When Al2InN3 (P-3m1) (+2% biaxial strain in the (0001) plane) is calculated with DFT-PBE (remark: doubtful), the hole mass (harmonic mean over directions) is 0.820 m_e. When CuAl5 (P-3m1) (uniaxial strain ε = -1.5% along [0001]) is calculated with DFT-r2SCAN, the lowest optical phonon at the zone centre (negative if imaginary) is 29.09 cm⁻¹. We ran DFT-PBEsol on ScInN2 (R-3m) (at 2 GPa) and found that its volume is 11.9 Å³/atom. We ran HSE06@PBE on CsPbI2Br (P4/mmm) and found that its calculated smallest direct gap is 1.629 eV. When V2CO (R-3m) (-3% biaxial strain in the (0001) plane) is calculated with DFT-PBEsol, the volume is 8.7 Å³/atom. We ran LAK on Ge5C (P-62m) ((0001) in-plane biaxial strain of +2%) and found that its density of states within about 0.4 eV of the Fermi level is 0.039 states/eV per atom. We ran HSE06@PBE on a sheet of BiSb3S6 and found that its ionization energy is 6.07 eV. We ran r2SCAN+rVV10 on GeSe (P63/mmc) (remark: doubtful: it includes the strain energy of another functional's geometry) and found that its energy of formation is -0.08 eV/atom. Measurements on GeSe (Pnma) find a formation enthalpy of -50.3 kJ/mol (298.15 K, fluorine combustion calorimetry). When Hf4S7Se (P3m1) is calculated with r2SCAN+D3(BJ), the energy of formation is -1.85 eV/atom. When B3N2As (Cm) is calculated with GFN1-xTB (tight binding), the volume is 10.3 Å³/atom. We ran DFT (LDA) on LiBiO2 (P4mm) (+1.5% biaxial strain in the (100) plane) and found that its calculated band gap is 1.43 eV. We ran DFT-PBE on ε-iron monosilicide (P213) (remark: without LO-TO splitting) and found that its top optical phonon is 466 cm-1. In experiments on FeSi (P213), the highest zone-centre phonon is 436 cm⁻¹ (cubic B20, Raman scattering). We ran PET-OMat-S (machine-learned potential) on Ru3HgC (Pm-3m) and found that its shear modulus (Hill average) is 111.4 GPa, its Young's modulus (Hill average) is 287.1 GPa, its elastic constant C11 is 420.9 GPa, its elastic constant C12 is 130.1 GPa and its elastic constant C44 is 93.09 GPa. We ran DFT-HSE06 on SiGe (R3m) ((11-20) in-plane biaxial strain of -3%) (remark: doubtful: the k-points may have missed a band edge, or a crossing of bands) and found that its calculated band gap is 0.41 eV. Experimentally, Si0.5Ge0.5 (alloy, amorphous) has an optical gap of 1.43 eV (film, hydrogenated a-Si,Ge:H, about 50 at.% Ge, magnetron sputtered, Tauc plot). We ran DFT-PBEsol on rhombohedral Sb (R-3m) (-1% uniaxial strain along [11-20]) and found that its lattice constant a is 4.331 Å, its lattice constant c is 11.08 Å, its density is 6.790 g/cm³, its mean distance to the nearest neighbour is 2.921 Å, its shortest distance from Sb to its first shell of neighbours is 2.921 Å and its longest distance from Sb to its first shell of neighbours is 3.298 Å. Measurements on unstrained Sb (grey, rhombohedral, R-3m) find a = 4.308 Å. Measurements on unstrained Sb (rhombohedral, R-3m) find a density of 6.7 g/cm³ (293 K). We ran DFT-r2SCAN on GaAl5PAs5 (P3m1) and found that its density of states within about 0.4 eV of the Fermi level is 0.233 states/eV per atom.